monoclinic nickel tungstate
functional: MACE-MPA-0 (machine-learned potential)
remark: not the ground state; without LO-TO splitting
highest-frequency Γ mode without LO–TO splitting: 836 cm-1
measured: highest zone-centre phonon 892 cm⁻¹ (monoclinic wolframite, single crystal, 300 K, polarized Raman scattering)

ZnCd3Se3Te (space group Pm), -0.8% biaxial strain parallel to (010)
functional: hybrid DFT (HSE06)
calculated electronic band gap: 1.62 eV

SnLi2GeSe3S (space group Cm), +0.8% biaxial strain parallel to (100)
functional: DFT (r2SCAN)
remark: without LO-TO splitting
highest-frequency Γ mode without LO–TO splitting: 353 cm-1

Cd3N2 (space group P63/mmc)
functional: MACE-MPA-0 (machine-learned potential)
Voigt–Reuss–Hill shear modulus: 31.18 GPa
Young's modulus (Voigt–Reuss–Hill average): 84.81 GPa
C11: 143.0 GPa
C12: 93.16 GPa
C13: 69.24 GPa
C33: 159.5 GPa